formula & symmetry & functional & cell volume per atom [Å³ per atom] & observed \\
\hline
defect pyrochlore CsW$_2$O$_6$ & - & DFT-PBEsol & 15.4 & - \\
PbSiGe$_2$ & R3m & MACE-MPA-0 (machine-learned potential) & 26.4 & - \\
InGa$_3$N$_4$ & P$\bar{4}$3m & PBE+D3 & 12.7 & - \\
cubic perovskite SrNbO3 & Pm-3m & DFT-PBEsol & 12.9 & SrNbO3 (Pnma): volume = 13.07 Å³/atom (diffraction) \\
PdPtTe$_4$ & C2/m & DFT-PBE & 25.5 & - \\
Fe & Fm$\bar{3}$m & EAM (force field) & 12.2 & volume = 11.58 Å³/atom (diffraction) \\
Pb$_4$HfZrTi$_2$O$_{12}$ & I4mm & MACE-MPA-0+D3(BJ) (machine-learned potential) & 13.6 & - \\
B20 AlPt & - & DFT-PBEsol & 14.4 & - \\